Simulation summary

PBE predicts that Zr4Nb2N3 [C2/m] has a volume of 15 Å³ per atom.

Stillinger-Weber (force field) predicts that ordered Cd0.8Hg0.2Te [I-4] ((001) in-plane biaxial strain of -1%) has a volume of 34 Å³ per atom.

PET-MAD-S 1.6 (machine-learned potential) predicts that ordered Ta0.5Nb0.5Ru3 [P4/mmm] ((001) in-plane biaxial strain of +1.6%) has a volume of 15 Å³ per atom.

PW91 gives double perovskite LiLa2RuO6 a largest spin moment on one atom of 1.709 μB. Measurements on it find an ordered moment of 2.2 μB (powder, for Ru, neutron diffraction).

PBE gives ordered Ba0.5Ca0.5ZrO3 [Imm2] (under uniaxial strain of -2.25% in the [100] direction, other dimensions fixed) a uniaxial stress, positive in tension of -6.151 GPa.

PBEsol predicts that BaPbHf2O6 [Pmm2] (+1.6% [001] uniaxial strain) has a lowest optical phonon at the zone centre (negative if imaginary) of 37.56 cm⁻¹, a mean electronic relative permittivity of 5.297 and a long-wavelength refractive index (mean over directions) of 2.301.

rVV10 gives Mn2PBr [P3m1] a magnetic moment of 0.0 μB per atom.

LDA predicts that CrFeCl4 [Cm] (+2.4% biaxial strain in the (001) plane) has a magnetic moment of 1.3 μB per atom.